Simulation summary

chalcopyrite-type zinc tin antimonide was studied in optPBE-vdW, where its volume equals 33.2 Å3/atom.

Within mBEEF, YAg2Ga2 (I4/mmm) is found to have a volume of 19.6 Å3/atom.

Within optB88-vdW, AuCu3-type YTl3 (Pm-3m) is found to have a volume of 27.3 Å3/atom. Experiment gives it a volume of 25.63 Å³/atom (diffraction).

Within DFT-PBEsol, VWN (P31m) is found to have a volume of 11.2 Å3/atom.

LaOH (F-43m) was studied in SevenNet-0 (machine-learned potential), where its volume equals 15.1 Å3/atom.

AlInN2 (P-4m2) (+1% uniaxial strain along [100]) was studied in r2SCAN+D3(BJ), where its volume equals 12.7 Å3/atom.

Within GFN1-xTB (tight binding), GeSi4 (Imm2) is found to have a volume of 22.4 Å3/atom.

Within DFT (LDA), yttrium disilicide (P6/mmm) (uniaxial strain ∥ [1-100]: +1.2%) is found to have a volume of 18.1 Å3/atom. In experiments on unstrained YSi2 (P6/mmm), the volume is 17.53 Å³/atom (diffraction).

RbAcS2 (P63/mmc) was studied in r2SCAN+D4, where its volume equals 32.8 Å3/atom.

Within HISS, SrCaIn2Sn8 (C2/m) is found to have a volume of 28.7 Å3/atom.

Au3TaSeTe3 (R3m) was studied in optB88-vdW, where its volume equals 30.8 Å3/atom.

Within DFT (LDA), AgAl4 (R-3m) is found to have a volume of 15.9 Å3/atom.